1. ordered SnS0.5Se0.5 [P4/mmm, #123], -1.6% uniaxial deformation along [100]: DFT-PBEsol lowest zone-centre optic mode frequency (negative when imaginary) -60.31 cm^-1
2. chalcopyrite CuGaSe2 [I-42d], +1.6% biaxial strain in the (001) plane: DFT (LDA) volume per atom 21.4 A^3/atom; vs experiment: unstrained CuGaSe2 (I-42d): volume 21.76 Å³/atom (293 K, diffraction)
3. FeNbTe4 [P2/m, #10], at 3 GPa: rev-vdW-DF2 density of states within about 0.2 eV of the Fermi energy 0.572 states/eV per atom, spin polarization P close to the Fermi level -11.86 %, maximum site-projected spin moment 0.639 Bohr magnetons
4. PdNiSi [F-43m, #216]: PET-OMat-S (machine-learned potential) stiffness matrix element C11 162.7 GPa, stiffness matrix element C12 147.2 GPa, stiffness matrix element C44 -7.93 GPa
5. Zn2As3I [C2/c], +1.5% uniaxial strain along [010]: DFT-PBE strain energy E_s 0.928 meV atom⁻¹, uniaxial stress (tension positive) 0.891 GPa
6. HfZrTiN3 [P3m1], -3% biaxial strain in the (0001) plane: PET-OMAD-S (machine-learned potential) volume per atom 10.5 A^3/atom
7. Ta2N [P-3m1, #164], -2.4% uniaxial deformation along [0001]: DFT-PBEsol average strain perpendicular to the loading direction 0.926 %
8. GeBi2Sb2S7 [P3m1, #156]: DFT (LDA) hole effective mass m_h* harmonically averaged over directions 0.384 m0
9. GeF4 [I4/mmm], at 2 GPa: MS2 electron band mass 0.62 m0
10. CdGeP2 [R3m], +1.5% biaxial strain in the (0001) plane: PET-OMat-S (machine-learned potential) strain energy E_s 3.920 meV atom⁻¹, direction-averaged in-plane stress σ_ip (positive for tension) 1.695 GPa
11. Co3O2F4 [Pmn21, #31]: RPBE (remark: not the ground state) maximum site-projected spin moment 2.577 Bohr magnetons
12. Cd2SeTe [P3m1]: PBE+D3(BJ) E_form -0.43 eV per atom
13. LiScTe2 [R-3m]: PET-OMat-S (machine-learned potential) Voigt–Reuss–Hill shear modulus 21.95 GPa, Hill Young's modulus E_H 54.46 GPa, stiffness matrix element C11 73.84 GPa, stiffness matrix element C12 19.93 GPa, stiffness matrix element C13 18.84 GPa, stiffness matrix element C33 54.97 GPa
14. SbGa4P3As2 [R3m, #160]: GFN1-xTB (tight binding) lowest zone-centre optic mode frequency (negative when imaginary) -33.06 cm^-1
15. SbBr3 [P63, #173]: DFT-HSE06 computed minimum direct band gap 3.064 eV
16. MgCdZn2S4 [P3m1, #156], +3% uniaxial deformation along [0001]: DFT-PBEsol average strain perpendicular to the loading direction -0.850 %
17. SrCaNiF6 [Aea2]: DFT-r2SCAN magnetic moment per atom 0.22 μB per atom
18. Fe5Co2PdNi2 [P4/mmm, #123]: DFT-PBE volume per atom 12.1 A^3/atom
19. daubréelite (FeCr2S4): DFT-PBE (remark: not the ground state; doubtful) density of states within about 0.4 eV of the Fermi energy 0.647 states/eV per atom, spin polarization P close to the Fermi level -39.65 %
20. PtAu7 [Fm-3m, #225]: PET-OMat-S (machine-learned potential) (remark: without LO-TO splitting) highest optical phonon frequency at Γ 148 cm^-1
21. HfTe2 [P-3m1, #164], at the lattice parameters of PdTe2: DFT (LDA) density of states within about 0.2 eV of the Fermi energy 0.431 states/eV per atom, Fermi velocity averaged over the Fermi surface 5.164 10⁵ m/s
22. AgIn [P3m1, #156], +1.6% strain along the [0001] axis, no transverse cell relaxation: DFT-PBE Fermi velocity averaged over the Fermi surface 9.169 10⁵ m/s
23. ordered In0.5Al1.5O3 [R-3, #148]: r2SCAN+D3(BJ)-ATM volume per atom 9.5 A^3/atom
24. BiSbSe2Te, 2D sheet, biaxially strained in plane by +2%: HSE06@PBE computed minimum direct band gap 1.562 eV
25. Zr2TaNbN4 [Pmm2, #25]: optB88-vdW E_form -1.67 eV per atom
26. Li2MgSb2O7 [I4/mmm, #139], at 12 GPa: DFT-PBE a 3.875 Å, lattice parameter c 16.85 Å, ρ 5.166 g/cm3, average nearest-neighbour interatomic distance 1.989 Å, shortest O–neighbor distance in the first coordination shell 1.904 Å, longest O–X distance (X = first-shell neighbor) 1.974 Å
27. CdZnMo2O8 [P2, #3], +1.6% (100) biaxial strain: WC computed electronic band gap 2.01 eV
28. Ba2TiRuO6 [Amm2, #38], +1.5% (001) biaxial strain: DFT-PBE volume per atom 13.4 A^3/atom
29. ordered W0.5Mo0.5O3 [Amm2, #38], +3% (001) biaxial strain: rev-vdW-DF2 volume per atom 13.1 A^3/atom
30. ordered Al0.5Ga0.5N [P4/mmm, #123], -0.5% uniaxial deformation along [110]: PBE+D3 volume per atom 9.0 A^3/atom
31. FeCoPtNi [Pmmm, #47]: DFT (LDA) a 3.547 Å, unit-cell parameter b 3.572 Å, lattice parameter c 3.645 Å, ρ 13.25 g/cm3, average nearest-neighbour interatomic distance 2.517 Å
32. RuRh2Ni [P3m1, #156]: DFT-PBEsol volume per atom 12.8 A^3/atom